Simulation summary

With LDA, we obtain for KSnFI$_{2}$ [P2$_{1}$/m, #11] a volume of 29 Å³ per atom.
With LDA+SOC, we obtain for Sr$_{2}$PtH$_{4}$ [I4/mmm, #139] ((001) plane strained biaxially by -1%) a volume of 13 Å³ per atom.
With PBEsol, we obtain for AlTaGe [P4/nmm, #129] a volume of 17 Å³ per atom.
With PBEsol, we obtain for YTi$_{3}$ [P6$_{3}$/mmc, #194] a volume of 20 Å³ per atom.
With WC, we obtain for SrTiIrGa [F-43m, #216] a volume of 18 Å³ per atom.
With r2SCAN+SOC, we obtain for NaAlSe$_{2}$ [I4/mcm, #140] a volume of 23 Å³ per atom. In experiments on NaAlSe2 (C2/c), the volume is 24.88 Å³/atom (diffraction).
With HSE06, we obtain for Tl2CdZnF6 [P4/mmm] (+2.4% biaxial strain in the (001) plane) a volume of 17 Å³ per atom.
With HSE06+D3, we obtain for Sb$_{2}$S$_{2}$Se [R-3m, #166] a volume of 25 Å³ per atom.
Calculations on Hf$_{2}$Ti$_{3}$N$_{4}$ [P-3m1, #164] with r²SCAN yield a volume of 11 Å³ per atom.
Calculations on Sr3Ca3Co2CuAl3 [Cm] with HSE12 yield a volume of 30 Å³ per atom.
Calculations on In$_{2}$Al$_{3}$As$_{4}$Sb [R3m, #160] with r²SCAN yield a volume of 26 Å³ per atom.
Calculations on Rb3BrI2 [P-3m1] with HSE12 yield a volume of 48 Å³ per atom.
Calculations on LiAg$_{2}$Ge [Fm-3m, #225] with PBEsol yield a volume of 16 Å³ per atom. Experimentally, it has a volume of 15.82 Å³/atom (diffraction).
Calculations on caesium tribromide [R-3m, #166] with r²SCAN yield a volume of 38 Å³ per atom.
With PBEsol, we obtain for TlHF2 [R-3m] a volume of 19 Å³ per atom.
With PET-OMat-S (machine-learned potential), we obtain for Nb$_{2}$CN [P3m1, #156] a volume of 14 Å³ per atom.
With rVV10, we obtain for HfSeTe [P3m1, #156] (+1.2% strain applied along the [11-20] axis) a volume of 29 Å³ per atom.
With PBEsol, we obtain for ordered Ba$_{0.5}$Ca$_{0.5}$S [R-3m, #166] ((0001) plane strained biaxially by -0.8%) a volume of 27 Å³ per atom.
Calculations on ordered AlP$_{0.5}$Sb$_{0.5}$ [R3m, #160] (+2.25% strain applied along the [0001] axis) with PBEsol yield a volume of 25 Å³ per atom.
Calculations on Bi$_{2}$S$_{2}$Se [C2/m, #12] with r2SCAN+D3(BJ) yield a volume of 27 Å³ per atom.
With SCAN+rVV10, we obtain for CdSiF$_{6}$ [Fm-3m, #225] a volume of 15 Å³ per atom.
With LDA, we obtain for Sc$_{2}$N [R-3m, #166] a volume of 15 Å³ per atom.
With LDA, we obtain for Cd2Si2PSbAs2 [C2] (-1% uniaxial strain along [010]) a volume of 24 Å³ per atom.
Calculations on ScBrI$_{2}$ [Cm, #8] with PET-OMAD-S+D3(BJ) (machine-learned potential) yield a volume of 37 Å³ per atom.
Calculations on Ti3Rh [Pm-3n] with HSE06 yield a volume of 16 Å³ per atom.
Calculations on BaAu$_{2}$P$_{2}$ [P2$_{1}$/m, #11] with HSE06 yield a volume of 21 Å³ per atom.
Calculations on potassium nitrite [Imm2, #44] with r²SCAN yield a volume of 18 Å³ per atom. In experiments on KNO2 (Cm), the volume is 18.41 Å³/atom (diffraction).
Calculations on ordered Nb$_{0.5}$Ta$_{0.5}$Mo$_{2}$ [Cmm2, #35] with HSE06 yield a volume of 16 Å³ per atom.
With PET-MAD-S 1.6 (machine-learned potential), we obtain for Ga$_{4}$BSb$_{5}$ [I-4, #82] a volume of 26 Å³ per atom.
Calculations on Ti2AlN [P63/mmc] (-1% biaxial strain in the (0001) plane) with r2SCAN+D3(BJ) yield a volume of 13 Å³ per atom.
With LAK, we obtain for bcc tantalum metal (-1% strain applied along the [001] axis) a volume of 19 Å³ per atom. Measurements on unstrained Ta (Im-3m) find a volume of 18.01 Å³/atom (diffraction).
Calculations on ZrCuAg [I4mm] with r2SCAN+SOC yield a volume of 17 Å³ per atom.